[HSE06] orthorhombic zinc orthoborate (Zn3(BO3)2) [Pnnm]: theoretical least direct gap = 4.76 eV
[HSE06] DyY3S6 [P21/m] (remark: 4f levels left out): theoretical least direct gap = 1.38 eV, theoretical band gap with spin-orbit coupling = 1.37 eV
[HSE06] BeZrN2 [P3m1]: theoretical least direct gap = 3.61 eV, theoretical band gap with spin-orbit coupling = 2.95 eV
[HSE06+D3] rhombohedral AlCdSbS [R3m]: theoretical least direct gap = 1.10 eV, theoretical band gap with spin-orbit coupling = 0.89 eV, density = 4.65 g/cm³, energy above competing phases = 63 meV/atom
[HSE06] trigonal ScCu2YTe4 [P3m1]: theoretical least direct gap = 1.60 eV, theoretical band gap with spin-orbit coupling = 0.84 eV, density = 5.85 g/cm³, energy above competing phases = 31 meV/atom
[r²SCAN+rVV10] orthorhombic TaNa3P2 [Ibam]: theoretical least direct gap = 0.14 eV
[HSE06] monoclinic CuLi5S3 [C2/c]: theoretical least direct gap = 3.48 eV, density = 2.40 g/cm³, energy above competing phases = 5 meV/atom
[HSE06] In2SbAs [P212121]: theoretical least direct gap = 0.66 eV, theoretical band gap with spin-orbit coupling = 0.52 eV; vs expt.: InAs0.50Sb0.50 (alloy, zinc blende, F-43m): band gap 0.11 eV (film, 5 K, magneto-infrared transmission)
[HSE06] monoclinic RbF·H2O [Cm]: theoretical least direct gap = 7.51 eV
[HSE06] monoclinic Ca4GeSiO8 [P2_1/m]: theoretical least direct gap = 5.78 eV
[HSE06] trigonal Ge3Si [P3m1]: theoretical least direct gap = 0.65 eV, theoretical band gap with spin-orbit coupling = 0.55 eV
[HSE06] monoclinic AgAs2O6 [C2/m]: theoretical least direct gap = 2.06 eV